Calculated properties

Task: estimate the DFT-PBE result for orthorhombic HfTiWMoSi4 (Pmm2) (1 + 1 superlattice) (remark: doubtful: it includes the strain energy of another functional's geometry).
Answer: formation energy per atom -0.28 eV atom⁻¹

Q: What does rSCAN give for tetragonal Hf2GeSiO8 (I-4) (remark: doubtful)?
A: The harmonic average of the effective mass of holes over crystal directions is 1.503 mₑ.

Task: estimate the DFT-PBEsol result for rhombohedral Sn2ZrRuO6 (R3m) (remark: doubtful: it includes the strain energy of another functional's geometry).
Answer: formation energy per atom -1.73 eV atom⁻¹

Experimentally, ZnSe (F-43m) has a formation enthalpy of -164 kJ/mol, or -0.8499 eV/atom (experimental value from handbooks).
Task: estimate the DFT-r2SCAN result for hexagonal ZnSe (remark: doubtful: it includes the strain energy of another functional's geometry).
Answer: formation energy per atom -0.84 eV atom⁻¹

Task: estimate the DFT-HSE06 result for a sheet of SrPbPI.
Answer: computed electronic band gap 1.69 eV

Task: estimate the r²SCAN+rVV10 result for a sheet of CrPCl (two layers, turned 180°, P over Cl) (remark: doubtful: the smearing may have much effect on the result).
Answer: CBM depth below vacuum 6.72 eV

Q: What does DFT-PBE give for orthorhombic TaNb3As2P2 (Pmm2)?
A: The DOS near EF (about ±0.4 eV) is 0.242 states/eV per atom.

Task: estimate the DFT-r2SCAN result for tetragonal La2ScAlO6 (P4/mmm) (1 + 1 superlattice).
Answer: formation energy per atom -3.62 eV atom⁻¹

Q: What does DFT-PBEsol give for orthorhombic Ti2TaVMo2 (Pmma) (2 + 2 superlattice)?
A: The average nearest-neighbor distance around V (CN = 16) is 3.036 Å.

Q: What does DFT-PBE give for cubic MgCd3Se4 (P-43m)?
A: The effective mass of electrons is 0.10 mₑ.

As measured, TiO2 (P42/mnm) has a band gap of 3.03 eV (rutile, bulk).
Task: estimate the GW (G0W0 from LDA) result for rutile TiO2 (P42/mnm).
Answer: computed electronic band gap 3.19 eV

Q: What does r²SCAN+rVV10 give for a nanosheet of MoS2?
A: The CBM depth below vacuum is 4.23 eV.

Task: estimate the DFT-PBEsol result for Nb3CN2 (P-6m2).
Answer: formation energy per atom -1.03 eV atom⁻¹

Task: estimate the DFT-PBEsol result for orthorhombic In4N2SbAs (Pmm2) (1 + 1 superlattice).
Answer: computed electronic band gap 0.00 eV

Task: estimate the PBE+D2 result for a sheet of InScSTe2 (remark: doubtful: it includes the strain energy of another functional's geometry).
Answer: formation energy per atom -0.76 eV atom⁻¹

Measurements on BaZrO3 (Pm-3m) find a volume of 14.73 Å³/atom (diffraction).
Q: What does DFT-PBE give for cubic BaZrO3 (Pm-3m)?
A: The volume per atom is 15.1 A^3/atom.

Task: estimate the DFT (LDA) result for a sheet of VS2 (two layers, turned 180°, S over S) (remark: doubtful).
Answer: interlayer binding energy of the bilayer 0.237 J m-2

Measurements on ThZn2 (P6/mmm) find a volume of 21.71 Å³/atom (diffraction).
Task: estimate the MACE-MPA-0 (machine-learned potential) result for hexagonal ThZn2 (P6/mmm).
Answer: volume per atom 21.3 A^3/atom

Q: What does DFT (LDA) give for monoclinic Mo2AsPO (P2/m) (1 + 1 superlattice)?
A: The volume per atom is 16.5 A^3/atom.

Task: estimate the PET-OMAD-S (machine-learned potential) result for TaNb3Bi2P2 (Pmm2).
Answer: volume per atom 19.0 A^3/atom

Q: What does HSEsol give for a nanosheet of InSe (two layers, turned 180°, Se over Se)?
A: The computed smallest direct gap is 1.958 eV.

Task: estimate the SevenNet-0 (machine-learned potential) result for orthorhombic TiWO4 (Cmmm) (1 + 1 superlattice) (remark: doubtful: it relaxed to a cell whose proportions differ from the given one's by over 8%).
Answer: polycrystalline shear modulus in the Voigt-Reuss-Hill approximation 39.30 GPa, Young's modulus (Voigt–Reuss–Hill average) 111.1 GPa, highest Γ-point phonon frequency of the simulation cell 669.7 cm^-1, Voigt-Reuss-Hill Poisson ratio ν_VRH 0.413, longitudinal acoustic velocity (polycrystalline average) 6.136 km/s and polycrystalline transverse sound velocity 2.357 km/s

Q: What does DFT-r2SCAN give for tetragonal ThNCl (P4/nmm)?
A: The bulk modulus B is 89 GPa.

Q: What does HSEsol give for a nanosheet of MoSSe (two layers, parallel, S over Se)?
A: The computed electronic band gap is 1.62 eV.

Q: What does DFT-r2SCAN give for a nanosheet of BiSbTe3 (remark: doubtful: it includes the strain energy of another functional's geometry)?
A: The formation energy per atom is -0.18 eV atom⁻¹.

Task: estimate the PBEsol+D3(BJ) result for a nanosheet of AsSbSe2Te (remark: doubtful: it includes the strain energy of another functional's geometry).
Answer: formation energy per atom 0.02 eV atom⁻¹

Task: estimate the DFT-PBEsol result for tetragonal Ba2ZrPbO6 (P4/mmm) (1 + 1 superlattice) (remark: doubtful: the gap is so narrow that the bands may be inverted).
Answer: effective mass of electrons 0.18 mₑ

Q: What does DFT (LDA) give for La2Br3Cl3 (P-6) (1 + 1 superlattice) (remark: doubtful)?
A: The harmonic average of the effective mass of holes over crystal directions is 1.020 mₑ.

Task: estimate the DFT-r2SCAN result for orthorhombic TaW2 (Fmmm).
Answer: formation energy per atom -0.07 eV atom⁻¹

Task: estimate the revPBE result for tetragonal TiCo2Al (P4/mmm).
Answer: computed electronic band gap 0.00 eV

Q: What does PET-OMat-S+D3(BJ) (machine-learned potential) give for FeSeS (P2/m) (1 + 1 superlattice)?
A: The ΘD (elastic) is 565.8 K.

Task: estimate the DFT-PBEsol result for K2PtS2 (Immm).
Answer: effective mass of electrons 0.64 mₑ